With HSE06+D3, we obtain for orthorhombic BiMg2VO6 (No. 62) a lattice constant a of 12.079 Å, a lattice constant b of 5.399 Å and a lattice constant c of 7.836 Å.
With PBEsol, we obtain for A-type Pr2O3 a lattice constant a of 3.864 Å and a lattice constant c of 6.006 Å. Experiment gives it a = 3.85, c = 6 Å (powder X-ray diffraction).
With revTPSS, we obtain for face-centered cubic Pd a lattice constant a of 3.879 Å. As measured, it has a = 3.87 Å (fcc).
Calculations on braunite (Mn7SiO12) with HSE06+D3 (remark: D3 may have made this false) yield a lattice constant a of 9.384 Å and a lattice constant c of 18.571 Å. When it is measured, a = 9.367, c = 18.583 Å (diffraction).
Calculations on cubic SiI4 (No. 205) with HSE06+D3 yield a lattice constant a of 11.635 Å. Experiment gives it a = 11.99 Å (cubic, X-ray diffraction).
With MS2, we obtain for uvarovite (Ca3Cr2Si3O12) a lattice constant a of 12.001 Å. As measured, Ca3Cr2Si3O12 (Ia-3d) has a = 11.999 Å (garnet, 299 K, X-ray diffraction).
Calculations on orthorhombic Sr2Si5N8 (No. 31) with r2SCAN0 yield a lattice constant a of 5.679 Å, a lattice constant b of 6.805 Å and a lattice constant c of 9.284 Å.
Calculations on TlTaS3 (Pnma) with LDA yield a lattice constant a of 8.962 Å, a lattice constant b of 3.432 Å and a lattice constant c of 13.902 Å. In experiments on it, a = 9.228, b = 3.503, c = 14.209 Å (diffraction, on the paper's own axes).
Calculations on Sr2(VO)3(SeO3)5 (Pnma) with PBE+U yield a lattice constant a of 17.262 Å, a lattice constant b of 10.805 Å and a lattice constant c of 9.214 Å. Measurements on it find a = 16.921, b = 10.644, c = 9.059 Å (293 K, diffraction, on the paper's own axes).
Calculations on tetragonal Rh2TiSn (No. 139) with r2SCAN0 yield a lattice constant a of 4.093 Å and a lattice constant c of 7.233 Å.
With vdW-DF2, we obtain for CeNiC2 (Amm2) a lattice constant a of 3.975 Å, a lattice constant b of 4.628 Å and a lattice constant c of 6.302 Å. Experiment gives CeNiC2 (Amm2) a = 3.875, b = 4.548, c = 6.16 Å (orthorhombic CeNiC2-type, 300 K, Amm2 setting, powder XRD, on the paper's own axes).
With r2SCAN+rVV10, we obtain for FeB-type YNi (Pnma) a lattice constant a of 7.150 Å, a lattice constant b of 4.063 Å and a lattice constant c of 5.463 Å. When it is measured, a = 7.156, b = 4.124, c = 5.515 Å (diffraction, on the paper's own axes).